Task: estimate the r2SCAN meta-GGA result for Ni7Pd in No. 187.
Answer: reflectance (λ = 450 nm) 66 %, reflectance (λ = 550 nm) 69 %, reflectance (λ = 633 nm) 71 % and reflectance (λ = 650 nm) 72 %

Q: What does r2SCAN+rVV10 give for Tl2SeBr2Cl4 in No. 87?
A: The effective mass of electrons is 0.51 mₑ.

Task: estimate the r2SCAN+U result for MgNiMnF6 in No. 163.
Answer: energy above the convex hull 15 meV atom⁻¹ and theoretical density 4.01 g/cm3

Task: estimate the r2SCAN+U shifted to the HSE06 gap result for CsNiO2 in No. 15.
Answer: long-wavelength index of refraction 1.87, ε_∞ 3.50, refractive index at 589 nm 1.97, birefringence Δn at long wavelengths 0.482, double refraction for 589 nm light 0.632 and Abbe number 9.8

Q: What does r2SCAN+U give for Rb2NaMnO4 in P21/m?
A: The ΔE_f is -1.8 eV per atom.

Task: estimate the r2SCAN meta-GGA result for LuAlO3 in I4/mcm.
Answer: number of 2p electrons per oxygen atom in filled states 5.1 and oxygen 2p band centre (filled states only, valence band top at zero) -2.32 eV

Q: What does r2SCAN meta-GGA give for V5As in No. 65?
A: The ρλ product along the least favorable axis is 18.4 ×10⁻¹⁶ Ω m² and the spin polarisation of the current is 13 %.

Task: estimate the r2SCAN+rVV10 result for Hg3PaSe2F6 in No. 12.
Answer: effective mass of electrons 7.50 mₑ

Q: What does r2SCAN meta-GGA give for YCo2GeP in No. 107?
A: The cell volume per atom is 15 Å³/atom.

Q: What does r2SCAN meta-GGA give for HfIr2Pt in No. 123?
A: The cell volume per atom is 16 Å³/atom.

Task: estimate the r2SCAN meta-GGA result for TiFePtGa in F-43m.
Answer: largest magnetic moment from the spin density integrated over an atomic sphere 2.19 Bohr magnetons

Q: What does r2SCAN meta-GGA give for La2(HPO3)3 in Pnma?
A: The bulk modulus divided by modulus of rigidity is 2.44, the v_l is 5.10 km/s, the transverse sound velocity is 2.63 km/s, the average sound velocity is 2.94 km/s, the Debye characteristic temperature is 376 K and the minimal lattice thermal conductivity (k_min) is 1.1 W/m-K.

Q: What does r2SCAN meta-GGA give for Y2Au2Al in P4/mbm?
A: The small-sphere absorption in water over the 400–700 nm range is 22 μm²/μm³ and the small-sphere absorption in water over the 700–1350 nm range is 4.7 μm²/μm³.

Task: estimate the r2SCAN+rVV10 result for Ag3BiSe3 in No. 148.
Answer: second-order elastic constant C11 51.5 GPa, second-order elastic constant C12 27.7 GPa, second-order elastic constant C13 28.1 GPa, second-order elastic constant C33 73.9 GPa, second-order elastic constant C44 27.4 GPa and second-order elastic constant C14 1.3 GPa

Task: estimate the r2SCAN meta-GGA result for ScMgAgAu in F-43m.
Answer: Sc 3d projected DOS at the Fermi level (states/eV per Sc atom) 1.16, Ag 4d projected DOS at the Fermi level (states/eV per Ag atom) 0.056 and Au 5d projected DOS at the Fermi level (states/eV per Au atom) 0.074

Task: estimate the r2SCAN meta-GGA result for Ti5Sn2Sb in No. 55.
Answer: Weiss temperature θ_W 58 K

Task: estimate the r2SCAN meta-GGA result for InPO4 in No. 62.
Answer: rigidity modulus 55.4 GPa, Young's modulus 141 GPa, lateral contraction ratio ν 0.27, theoretical density 4.67 g/cm3, hydrostatic bulk modulus 100 GPa and elastic anisotropy index Aᵁ 0.22
Measurements on InPO4 (Cmcm) find a density of 4.9 g/cm³ and a bulk modulus of 97 GPa (powder, synchrotron XRD in a diamond anvil cell).

Task: estimate the r2SCAN+rVV10 result for As2TeI in No. 166.
Answer: NN As–As separation 2.60 angstrom, minimum arsenic–tellurium bond distance d_min 2.77 angstrom and minimum arsenic–iodine bond distance d_min 3.00 angstrom

Task: estimate the r2SCAN+U result for Cd6FeO8 in I4/mmm.
Answer: V_zz(Fe) -0.30 ×10²¹ V/m² and EFG asymmetry (Fe) 0.00

Task: estimate the r2SCAN meta-GGA result for Y3PdAg in P-1.
Answer: V_zz(Pd) -8.40 ×10²¹ V/m², EFG asymmetry (Pd) 0.42, magnitude of C_Q(Pd) 134 MHz, highest Pd NQR frequency 38.9 MHz, V_zz(Ag) 7.64 ×10²¹ V/m² and EFG asymmetry (Ag) 0.23

Q: What does r2SCAN meta-GGA give for BaLa2Cu6 in No. 191?
A: The cell volume per atom is 22 Å³/atom.

Q: What does r2SCAN meta-GGA give for MgPt4ZnGa2 in R-3m?
A: The V_zz(Mg) is -0.07 ×10²¹ V/m², the EFG asymmetry (Mg) is 0.00, the magnitude of C_Q(Mg) is 0.355 MHz, the highest Mg NQR frequency is 0.106 MHz, the V_zz(Zn) is -1.31 ×10²¹ V/m² and the EFG asymmetry (Zn) is 0.00.

Task: estimate the HSE06 hybrid DFT result for ScAuGe in No. 189.
Answer: calculated electronic band gap E_g with SOC included 0.00 eV

Q: What does r2SCAN meta-GGA give for La2Pt3P in No. 69?
A: The second-order elastic constant C11 is 141 GPa, the second-order elastic constant C12 is 74.2 GPa, the second-order elastic constant C13 is 81.6 GPa, the second-order elastic constant C22 is 202 GPa, the second-order elastic constant C23 is 136 GPa and the second-order elastic constant C33 is 192 GPa.